Simulation summary

Na3(N3)2F (space group #164) by HSE06 → volume per atom 14.0 Å³ per atom
Ge2Se3 (space group #36) by r²SCAN+rVV10 → volume per atom 29.0 Å³ per atom
Y2CI2 (space group #166) by r²SCAN+rVV10 → volume per atom 26.9 Å³ per atom
PdPo2 (space group #164) by PBE → volume per atom 28.1 Å³ per atom
Y2CdH2 (space group #139) by LDA → volume per atom 16.2 Å³ per atom
Lu4N2Se3 (space group #12) by r²SCAN+rVV10 → volume per atom 21.1 Å³ per atom
Cd3PbO (space group #221) by r²SCAN+rVV10 → volume per atom 20.3 Å³ per atom
CaSnP2Se6 (space group #1) by r2SCAN → volume per atom 25.9 Å³ per atom
ordered Cd0.75Zn0.25Te (space group #121) by r²SCAN+rVV10 → volume per atom 32.9 Å³ per atom
SrInGa (space group #187) by r2SCAN → volume per atom 29.2 Å³ per atom
w-boron nitride (space group #186) by r²SCAN+D4 → volume per atom 5.9 Å³ per atom; vs lab value: BN (F-43m): volume 5.91 Å³/atom (diffraction)
La4Sn3Sb8 (space group #38) by r²SCAN+rVV10 → volume per atom 30.0 Å³ per atom
BaZnGeSe4 (space group #23) by r2SCAN → volume per atom 29.2 Å³ per atom
Ru3Os9B14H2 (space group #156) by r2SCAN → volume per atom 9.4 Å³ per atom
KAu3S2 (space group #164) by r²SCANh → volume per atom 27.5 Å³ per atom
HgPO3Cl (space group #4) by r²SCAN+rVV10 → volume per atom 17.0 Å³ per atom